L12 Zr<sub>3</sub>Al by DFT (PBE) => lattice parameter along the a axis 4.381 Å, density ρ 5.936 g/cm3, mean NN distance 3.098 Å, minimum atomic pair distance r<sub>min</sub> 3.098 Å [observed: a = 4.372 Å (Cu3Au type), density 5.971 g/cm³ (X-ray density)]
MnP-type PdSi (Pnma) by DFT (PBEsol) => lattice parameter along the a axis 5.544 Å, lattice constant b 3.451 Å, c-axis length 6.076 Å, density ρ 7.686 g/cm3, mean NN distance 2.429 Å, minimum atomic pair distance r<sub>min</sub> 2.429 Å [observed: a = 5.65, b = 3.4, c = 6.15 Å (powder, X-ray diffraction, on the paper's own axes), density 7.69 g/cm³]
stage-1 LiC<sub>6</sub> by DFT (PBEsol) => lattice parameter along the a axis 4.310 Å, c-axis length 3.653 Å, density ρ 2.233 g/cm3, mean NN distance 1.561 Å, minimum atomic pair distance r<sub>min</sub> 1.434 Å [observed: a = 4.305, c = 3.706 Å (first-stage graphite intercalation compound)]
tetragonal Cu<sub>2</sub>CdGeSe<sub>4</sub>, Hg<sub>Cu</sub> center, 1 in 8 by DFT (PBEsol) => lattice parameter along the a axis 5.798 Å, c-axis length 11.15 Å, average distance from the dopant site to its 4 nearest neighbors 2.643 Å, lattice volume change on a per-atom basis 3.133 %
monoclinic MoReS<sub>4</sub> (#12) by PBE+D3(BJ) => lattice parameter along the a axis 24.69 Å, lattice constant b 3.113 Å, c-axis length 5.447 Å, density ρ 6.672 g/cm3, mean NN distance 2.386 Å, conventional unit-cell parameter β 102.6 °
MgAl<sub>2</sub>H<sub>8</sub>, nanosheet by r2SCAN meta-GGA => lattice parameter along the a axis 5.213 Å, vertical distance between the top and bottom atoms 6.729 Å
monoclinic RuCoNi<sub>2</sub>Si<sub>8</sub> (#10) by DFT (PBE) => lattice parameter along the a axis 6.750 Å, lattice constant b 3.837 Å, c-axis length 6.750 Å
Cd2SeSO8 (Pm), Ag substituting for Cd (site 2 of 2), 1 in 4 by DFT (PBE) => lattice parameter along the a axis 4.957 Å, lattice constant b 6.694 Å, c-axis length 4.984 Å, average distance from the dopant site to its 6 nearest neighbors 2.401 Å, lattice volume change on a per-atom basis -0.290 %
trigonal ordered Ga<sub>0.5</sub>Al<sub>0.5</sub>As<sub>0.5</sub>Sb<sub>0.5</sub> (#156), Si<sub>Ga</sub> center, 1 in 9 by DFT (PBE) => lattice parameter along the a axis 4.244 Å, c-axis length 6.923 Å, average distance from the dopant site to its 4 nearest neighbors 2.512 Å, lattice volume change on a per-atom basis -0.082 %
monoclinic In<sub>3</sub>Se<sub>2</sub>S (#8) by PBE+D3(BJ) => lattice parameter along the a axis 16.63 Å, lattice constant b 3.986 Å, c-axis length 12.39 Å, density ρ 5.225 g/cm3, mean NN distance 2.599 Å, conventional unit-cell parameter β 124.2 °
CdHgTe2 (P3m1) by DFT (PBEsol) => lattice parameter along the a axis 4.592 Å, c-axis length 7.525 Å, density ρ 6.865 g/cm3, mean NN distance 2.813 Å, minimum atomic pair distance r<sub>min</sub> 2.810 Å
monoclinic GaAl<sub>5</sub>P<sub>4</sub>Sb<sub>2</sub> (#8), Mg<sub>Al</sub> center (site 3 of 5), 20% Mg by r2SCAN meta-GGA => lattice parameter along the a axis 21.58 Å, lattice constant b 3.835 Å, c-axis length 6.798 Å, average distance from the dopant site to its 4 nearest neighbors 2.656 Å, lattice volume change on a per-atom basis 1.064 %
FeNbSe4 (P-6m2) by rev-vdW-DF2 => lattice parameter along the a axis 3.391 Å, c-axis length 12.22 Å
cubic perovskite BaZrO<sub>3</sub>, Rb<sub>Ba</sub> center, 1 in 8 by DFT (PBEsol) => lattice parameter along the a axis 4.192 Å, average distance from the dopant site to its 12 nearest neighbors 3.033 Å, lattice volume change on a per-atom basis 0.114 %
monoclinic PbV<sub>2</sub>O<sub>6</sub> (#12) by rev-vdW-DF2 => lattice parameter along the a axis 15.71 Å, lattice constant b 3.670 Å, c-axis length 9.467 Å, density ρ 5.252 g/cm3, mean NN distance 1.806 Å, conventional unit-cell parameter β 110.2 ° [observed: PbV2O6 (Pnma): density 5.88 g/cm³]
orthorhombic GeSiCSn (#31) by DFT (PBEsol) => lattice parameter along the a axis 3.731 Å, lattice constant b 7.408 Å, c-axis length 5.275 Å
orthorhombic TiSiO<sub>4</sub> (#65), B<sub>Si</sub> center, 1 in 4 by DFT (PBEsol) => lattice parameter along the a axis 6.250 Å, lattice constant b 6.375 Å, c-axis length 2.801 Å, average distance from the dopant site to its 6 nearest neighbors 2.026 Å, lattice volume change on a per-atom basis 2.017 %
tetragonal CsOs<sub>2</sub>O<sub>6</sub> (#141), K<sub>Cs</sub> center, 1 in 4 by DFT (PBE) => lattice parameter along the a axis 7.248 Å, c-axis length 10.27 Å, average distance from the dopant site to its 6 nearest neighbors 3.140 Å, lattice volume change on a per-atom basis -0.676 %
hexagonal ordered W<sub>0.5</sub>Mo<sub>0.5</sub>SSe (#187), Te<sub>Se</sub> center, 1 in 8 by r²SCAN+D3(BJ) => lattice parameter along the a axis 3.246 Å, c-axis length 12.80 Å, average distance from the dopant site to its 3 nearest neighbors 2.693 Å, lattice volume change on a per-atom basis 1.686 %
zinc-blende AlAs, Si<sub>As</sub> center, 1 in 16 by DFT (PBE) => lattice parameter along the a axis 5.735 Å, average distance from the dopant site to its 4 nearest neighbors 2.440 Å, lattice volume change on a per-atom basis 0.091 %
orthorhombic ordered Sn<sub>0.75</sub>Si<sub>0.25</sub>O<sub>2</sub> (#65) by DFT (PBE) => lattice parameter along the a axis 6.595 Å, lattice constant b 6.614 Å, c-axis length 6.214 Å
hexagonal W<sub>3</sub>HfS<sub>8</sub> (#187), Nb<sub>W</sub> center (site 2 of 2), 1 in 9 by PBE+D3(BJ) => lattice parameter along the a axis 3.250 Å, c-axis length 24.07 Å, average distance from the dopant site to its 6 nearest neighbors 2.460 Å, lattice volume change on a per-atom basis 0.497 %
rhombohedral ordered CdSe<sub>0.5</sub>Te<sub>0.5</sub> (#160), Zn<sub>Cd</sub> center (next to 1 Se and 3 Te), 1 in 14 by DFT (PBEsol) => lattice parameter along the a axis 4.431 Å, c-axis length 21.66 Å, average distance from the dopant site to its 4 nearest neighbors 2.573 Å, lattice volume change on a per-atom basis -1.500 %
HfZr7N8 (I4/mmm), Sn substituting for Zr (site 3 of 3), 14.3% Sn by DFT (PBE) => lattice parameter along the a axis 4.619 Å, c-axis length 18.60 Å, average distance from the dopant site to its 6 nearest neighbors 2.337 Å, lattice volume change on a per-atom basis 2.689 %
trigonal ordered W<sub>0.5</sub>Mo<sub>0.5</sub>STe (#156) by rVV10 => lattice parameter along the a axis 3.400 Å, c-axis length 13.25 Å
cubic SrTiO3 (Pm-3m) by DFT-LDA => lattice parameter along the a axis 3.858 Å [observed: a = 3.9 Å (cubic)]
rhombohedral Ga<sub>4</sub>AlN<sub>3</sub>P<sub>2</sub> (#160), Si<sub>N</sub> center (next to 1 Al and 3 Ga), 11.1% Si by DFT (PBEsol) => lattice parameter along the a axis 3.458 Å, c-axis length 43.46 Å, average distance from the dopant site to its 4 nearest neighbors 2.301 Å, lattice volume change on a per-atom basis 4.539 %
trigonal ordered Sn<sub>0.75</sub>Ge<sub>0.25</sub>Se<sub>2</sub> (#164), substitutional vanadium on the Sn site (site 1 of 2), 1 in 9 by PBE+D3(BJ) => lattice parameter along the a axis 3.783 Å, c-axis length 23.14 Å, average distance from the dopant site to its 6 nearest neighbors 2.514 Å, lattice volume change on a per-atom basis -2.636 %
orthorhombic AuCuSb (#25) by DFT (PBEsol) => lattice parameter along the a axis 4.051 Å, lattice constant b 4.210 Å, c-axis length 6.441 Å, density ρ 11.55 g/cm3, mean NN distance 2.669 Å, minimum atomic pair distance r<sub>min</sub> 2.622 Å
trigonal Cs<sub>4</sub>PdPtC<sub>4</sub> (#164), Co<sub>Pd</sub> center, 1 in 4 by DFT (PBE) => lattice parameter along the a axis 5.760 Å, c-axis length 10.48 Å, average distance from the dopant site to its 2 nearest neighbors 1.920 Å, lattice volume change on a per-atom basis -0.407 %
rhombohedral Al<sub>2</sub>S<sub>3</sub> (#167) by DFT (PBEsol) => lattice parameter along the a axis 6.020 Å, c-axis length 16.30 Å
PtCu3 (Pm-3m), Pb substituting for Pt, 25% Pb by DFT (PBE) => lattice parameter along the a axis 3.786 Å, average distance from the dopant site to its 12 nearest neighbors 2.746 Å, lattice volume change on a per-atom basis 4.570 %